DFT results

According to PBE, cubic LAO has an average volume per atom of 11.2 Å³/atom. When LaAlO3 (Pm-3m) is measured, the volume is 11.11 Å³/atom (diffraction).
At the r2SCAN level, Bi2RuFeO6 (R3) (-3% uniaxial strain along [0001]) shows a N(E) within ~0.2 eV of E_F of 0.490 states/eV per atom, a spin polarization near the Fermi level of 58.76 % and a largest local magnetic moment (spin contribution) of 3.969 μ_B.
At the PBEsol level, HfSn3O8 (P-4m2) shows a ΔH_f of -2.11 eV per atom.
According to PBE, BiLi2SbO6 (P4/m) (on the lattice of Li2TaSbO6) has a m_e* of 0.24 m₀.
According to AM05, periclase (magnesia) has an average volume per atom of 9.6 Å³/atom. As measured, MgO (Fm-3m) has a volume of 9.44 Å³/atom (diffraction).
According to LDA, Co6FeMn (P4/mmm) (-0.8% uniaxial strain along [110]) has a total magnetic moment per atom of 0.55 Bohr magnetons per atom.
According to AM05, SnTiBa2O6 (P4/mmm) (remark: doubtful: it includes the strain energy of another functional's geometry) has a ΔH_f of -2.72 eV per atom.
At the PBE level, beta-silicon nitride (remark: doubtful: it includes the strain energy of another functional's geometry) shows a relative energy vs. the Fd-3m polymorph of -135.4 meV per atom.